Simulation summary

## ordered LiGa0.5In0.5O2 [#12]
HSE06 results
calculated VBM–CBM gap: 4.51 eV

## BaO2 [#62], at p = 3 GPa
HSE06@PBE results
calculated VBM–CBM gap: 5.33 eV

## ordered Zr0.5Ti0.5S2 [#164], ε_biax = -2.4% in the (0001) plane
HSE06 results
remark: doubtful: the step to a band edge, which was taken from another method's bands, may not hold here
calculated VBM–CBM gap: 0.63 eV

## Mn6InGaC2 [P4/mmm], -3% biaxial strain in the (001) plane
AM05 results
calculated VBM–CBM gap: 0.00 eV

## ordered W0.75Mo0.25Te2 [#187]
HSEsol results
calculated VBM–CBM gap: 1.17 eV

## ilmenite-type MgGeO3 [#148], under uniaxial strain of -0.75% in the [11-20] direction
LDA results
calculated VBM–CBM gap: 4.24 eV
measured: unstrained MgGeO3 (Pbca): optical gap 5.68 eV (polycrystal, 295 K, diffuse reflectance)

## ordered As2Se1.5S1.5, sheet
r2SCAN results
calculated VBM–CBM gap: 2.26 eV

## AgCl [#186]
r2SCAN results
calculated VBM–CBM gap: 1.54 eV
measured: AgCl (Fm-3m): band gap 3.0 eV

## Sr2NBr [#166], cell parameters taken from Ba2NBr
HSE06@PBE results
calculated VBM–CBM gap: 2.28 eV

## LiYAgP2 [Pmmm], -2% uniaxial strain along [010]
PBEsol results
calculated VBM–CBM gap: 0.00 eV

## beta-CuSe, ε_biax = -0.8% in the (001) plane
PBEsol results
calculated VBM–CBM gap: 0.00 eV

## tetragonal LaOBiS2, [110] axis strained by +1.5%, remaining dimensions unchanged
PBE+D3(BJ) results
calculated VBM–CBM gap: 0.87 eV
measured: LaOBiS2 (P4/nmm): optical gap 1.0 eV (from a Tauc plot that assumes a direct transition, at an unstated temperature, by diffuse reflectance, on a powder)